CuPt-ordered GaAlAs2(11-20) surface, 8.1 Å thick layer by MS2 (remark: doubtful: it includes the strain energy of another functional's geometry) → γ_surf 0.78 J/m^2
Mg2SeTe in Pmn21, #31 by PBEsol → ⟨ε_∞⟩ 5.277, polarization-averaged long-wavelength refractive index 2.297
β-indium(II) selenide, ultrathin sheet, thickness of 3 layers by r2SCAN+D3(BJ)-ATM+SOC → electron affinity 4.49 eV; vs lab value: InSe (layered, R3m): electron affinity = 4.45 eV (few layers)
cubic boron monoarsenide(110) surface in F-43m, #216, 8.4 Å thick layer by PBEsol → electron affinity 4.84 eV
In3GaSe3S in Pm, #6, ultrathin sheet, thickness of 2 layers by HSE06@PBE → ionisation energy 6.12 eV
Al3BAs4 in R3m, #160, neutral As vacancy (site 4 of 4), 32-atom cell, chemical potentials of the pure elements by RPBE (remark: doubtful: it includes the strain energy of another functional's geometry) → formation energy 3.19 eV
ReTe2 (rhenium ditelluride) in Pa-3, #205, (110) slab, 4.6 Å thick layer by PET-MAD-S 1.6 (machine-learned potential) → γ_surf 0.83 J/m^2
YScO3 (yttrium orthoscandate) in P21/m, #11, (010) slab, 3.7 Å thick layer by WC → computed E_g (direct) 3.864 eV
Li2Ag5 in C2/m, (100) surface, 9.6 Å film by PBE → near-Fermi-level density of states (DOS, window half-width ≈ 0.2 eV) 0.304 states/eV per atom
Mo2WO9 in Cmmm, #65 by PET-OMat-S (machine-learned potential) (remark: doubtful: the cell and its end members may not have kept one structure) → ΔE_mix vs. P6/mmm WO3 and P6/mmm MoO3 2.934 meV per atom
CoB (cobalt monoboride) in Pnma, #62, (100) slab, 10.2 Å thick layer by r²SCAN → γ_surf 3.33 J/m^2
AlBSb2 in R3m, (11-20) surface, 4.0 Å film by r²SCAN → electron affinity 4.04 eV
InGaAlSb2As in Pm, #6 by PBEsol → volume 28.6 Å3/atom
ScCl3 in R-3, sheet, 1 layer by r2SCAN+D3(BJ) → electron affinity 4.19 eV
Y2PCl3 in P4/mmm, #123 by MACE-MPA-0 (machine-learned potential) → E_f -1.88 eV/atom
InS in P63/mmc, sheet, 1 layer by PBE+D3(BJ) → electron affinity 4.50 eV
Be2Zn3SeSTe3 in Pm, #6 by GLLB-SC → hole effective mass m_h* harmonically averaged over directions 0.308 m_e
In3AlP4(11-20) surface in P3m1, #156, 8.1 Å thick layer by RPBE (remark: doubtful: it includes the strain energy of another functional's geometry) → γ_surf 0.47 J/m^2
GeBiSbTe4 in R3m, #160, ultrathin sheet, 1 monolayer by LAK (remark: doubtful) → electron affinity 3.96 eV
zinc-blende GaAs in F-43m, (110) surface, 10.0 Å film by MACE-MPA-0 (machine-learned potential) → γ_surf 0.58 J/m^2; vs lab value: surface energy = 0.86 J/m² (zinc-blende, (110) face)
spinel trisilicon tetranitride, neutral Si vacancy (6-fold site), calculated in a cell of 28 atoms by PBE → mean outward relaxation of the nearest neighbours around the defect 0.153 Å, largest displacement of a host atom 0.200 Å
GeSb2Te4 in R3m, sheet, 1 layer by LDA (remark: doubtful) → ionisation energy 5.38 eV
MoSSe in P-6m2, neutral Se interstitial, 36-atom cell by PBE0 → computed largest gap near E_F 1.232 eV, computed electronic gap between occupied and empty levels 1.232 eV; vs lab value: MoSSe (P3m1): optical gap = 1.78 eV (film, 1 layer, 0 K, photoluminescence of the neutral exciton)
AgO (argentic oxide) in P42/mmc, #131, (101) slab, 5.6 Å thick layer by PBE → near-Fermi-level density of states (DOS, window half-width ≈ 0.2 eV) 0.468 states/eV per atom
NaAlAsI(110) surface in Fmmm, #69, 8.8 Å thick layer by PBE → γ_surf 0.23 J/m^2
Tl2Ga2SeTeS2 in Pma2, #28 by PET-OMAD-S (machine-learned potential) → volume 25.5 Å3/atom
AuInAsCl in Pmn21, (100) surface, 4.1 Å film by PBE → electron affinity 4.59 eV
quartz-type germanium(IV) oxide by PBEsol+D3 → volume 12.9 Å3/atom; vs lab value: volume = 13.54 Å³/atom (298 K, diffraction)
Y2Ni2BiSb(11-20) surface in R3m, #160, 6.8 Å thick layer by BLYP → vacuum work function 3.07 eV
CoCuInSb in Pmn21, Hg substituting for In, 1 in 8 by PBE → unit-cell parameter a 3.978 Å, unit cell dimension b 5.100 Å, lattice parameter c 7.153 Å, ⟨d⟩ from the doped site to its 6 NNs 2.688 Å, volumetric strain based on volume per atom 0.112 %
B2 muriate of potash in Pm-3m, #221 by PBEsol → volume 25.8 Å3/atom; vs lab value: KCl (Fm-3m): volume = 31.08 Å³/atom (298 K, diffraction)
NiW, thin (110)-oriented layer, thickness ~9 Å, Ru replacing the outermost W atoms by PBEsol → vacuum work function 4.84 eV